First-principles data

According to r2SCAN, DyB2C2 in P4/mbm has an average volume per atom of 10.1 Å^3/atom. Experimentally, it has a volume of 10.16 Å³/atom (diffraction).
At the r2SCAN level, LaPt3S4 in Pm-3n shows an average volume per atom of 19.1 Å^3/atom.
At the r2SCAN level, ZrAgSn in Pnma shows an average volume per atom of 20.8 Å^3/atom.
According to r2SCAN+rVV10, Li2Cu2Br5 in P-1 has an average volume per atom of 24.3 Å^3/atom.
At the r2SCAN level, MgHfZn3 in Cmcm shows an average volume per atom of 16.9 Å^3/atom.
According to r2SCAN, LaAgAl2Si in I4mm has an average volume per atom of 20.2 Å^3/atom.
According to r2SCAN, MoSn2 in I4/mcm has an average volume per atom of 20.8 Å^3/atom.
According to r2SCAN, Cr3Rh2Ir3 in Immm has an average volume per atom of 13.7 Å^3/atom.